DFT results

- BeHgS2 (R3m), +1.2% uniaxial strain along [0001]: HSE06@PBE calculated smallest direct gap 1.752 eV
- antifluorite Li2S (Fm-3m): HSE06@PBE calculated smallest direct gap 5.418 eV
- InB3N4 (P-43m, No. 215): HSE06 hybrid DFT calculated smallest direct gap 4.663 eV
- griceite (LiF): mBJ calculated smallest direct gap 12.70 eV; vs experiment: band gap 13.7 eV (single crystal, optical absorption)
- cubic K2CsSb: DFT-LDA calculated smallest direct gap 0.783 eV; vs experiment: band gap 1.0 eV (cubic, AlCu2Mn type, p-type)
- zinc-blende GaAs (F-43m), +1.5% shear strain between [110] and [001]: HSEsol calculated smallest direct gap 1.125 eV; vs experiment: unstrained GaAs (sphalerite, F-43m): band gap 1.43 eV (at Γ)
- AlBP2 (R3m, No. 160), [0001] axis strained uniaxially by -0.8%: HSE06@PBE calculated smallest direct gap 2.350 eV
- B3 ZnO, (001)-plane biaxial strain: +1.5%, cell clamped out of plane: GW (G₀W₀@PBE) calculated smallest direct gap 1.676 eV; vs experiment: unstrained ZnO (zinc blende, F-43m): band gap 3.27 eV
- MgZnO2 (P-6m2), +2% biaxial strain in the (0001) plane, other dimensions held: WC calculated smallest direct gap 1.841 eV; vs experiment: MgZnO2 (alloy, P63mc): band gap 4.5 eV (film)
- AlInP2 (P-4m2, No. 115), [110] axis strained uniaxially by -1.6%: HSE06 hybrid DFT calculated smallest direct gap 2.499 eV; vs experiment: In0.5Al0.5P (zincblende random alloy, F-43m): smallest direct gap 2.6 eV (film, low-temperature optical absorption)
- NaAsCO (R3m, No. 160): PBE0@PBE calculated smallest direct gap 4.516 eV
- B1 CaS: GW (G₀W₀@PBEsol) calculated smallest direct gap 4.910 eV; vs experiment: smallest direct gap 5.34 eV (NaCl structure, 2 K, at X)
- Sc2InN3 (I4/mmm): HSE06 hybrid DFT calculated smallest direct gap 1.630 eV
- CaCN2 (R-3m, No. 166), (0001)-plane biaxial strain: +1.5%, cell clamped out of plane: DFT (PBE) calculated smallest direct gap 4.409 eV
- Na3As (P63/mmc): HSE06@PBE calculated smallest direct gap 0.757 eV
- 2H-SiC, -0.8% (11-20) biaxial strain: PBE+D4 calculated smallest direct gap 3.916 eV; vs experiment: unstrained SiC (3C, F-43m): smallest direct gap 6.0 eV (298 K)
- Ga2AlP2As (Cm): vdW-DF calculated smallest direct gap 1.256 eV
- Al2GaN3 (I4/mmm, No. 139), -2.25% (100) biaxial strain: GW (G₀W₀@PBE) calculated smallest direct gap 4.896 eV; vs experiment: Al2GaN3 (alloy, P63mc): band gap 4.87 eV (film, optical transmittance and reflectance)
- cubic BaF2, under 4 GPa pressure: GW (G₀W₀@LDA) calculated smallest direct gap 10.43 eV; vs experiment: BaF2 (Fm-3m) at ambient pressure: smallest direct gap 11.0 eV (far-UV reflectance)
- Zn3MgS4 (I-42m, No. 121): HSE06@PBE calculated smallest direct gap 3.620 eV; vs experiment: Zn0.75Mg0.25S (alloy, P63mc): band gap 3.95 eV (film, 300 K, optical transmission)
- In3AlN4 (P-43m, No. 215): GW (G₀W₀@PBEsol) calculated smallest direct gap 1.157 eV
- NaCl-type SrS, +3.6% (001) biaxial strain: GW (G₀W₀@LDA) calculated smallest direct gap 4.652 eV; vs experiment: unstrained SrS (NaCl type, Fm-3m): smallest direct gap 4.83 eV (single crystal, 2 K, direct gap at X point)
- zinc-blende BeSe (F-43m), -0.75% uniaxial strain along [111]: GW (G₀W₀@PBE) calculated smallest direct gap 5.788 eV; vs experiment: unstrained BeSe (zincblende, F-43m): smallest direct gap 5.5 eV (direct gap at zone centre)
- rocksalt BaS (Fm-3m, No. 225), -1% (001) biaxial strain: GW (G₀W₀@PBE) calculated smallest direct gap 3.641 eV; vs experiment: unstrained BaS (NaCl type, Fm-3m): smallest direct gap 3.94 eV (single crystal, 2 K, direct gap at X point)
- CaAl2Si2-type Cd2BaAs2 (P-3m1, No. 164), using the BaMg2As2 cell parameters: HSE06@PBE calculated smallest direct gap 0.973 eV; vs experiment: unstrained Cd2BaAs2 (P-3m1): band gap 0.73 eV (powder, photoluminescence)
- AlBNP (P3m1): HSE06@PBE calculated smallest direct gap 2.173 eV
- 2H-AlN, +0.5% (10-10) biaxial strain: HSE06+D3(BJ) calculated smallest direct gap 5.497 eV; vs experiment: unstrained AlN (P63mc): band gap 5.9 eV
- CuAu-ordered AlGaN2: GW (G₀W₀@PBE) calculated smallest direct gap 4.053 eV
- cubic Li3Sb, uniaxial ε_[111] = -2.25%, ε⊥ = 0: HSE06@PBE calculated smallest direct gap 3.030 eV; vs experiment: Li3Sb (Fm-3m): smallest direct gap 3.1 eV (film, optical)
- zincblende SiGe, (001)-plane biaxial strain: +1%, cell clamped out of plane: GW (G₀W₀@PBEsol) calculated smallest direct gap 2.283 eV
- ZnK4As2 (R-3m, No. 166): HSE06@PBE calculated smallest direct gap 1.456 eV
- 3C-GaP, (001)-plane biaxial strain: +1%, cell clamped out of plane: DFT (PBE) calculated smallest direct gap 1.674 eV; vs experiment: unstrained GaP (F-43m): smallest direct gap 2.88 eV (0 K, optical absorption)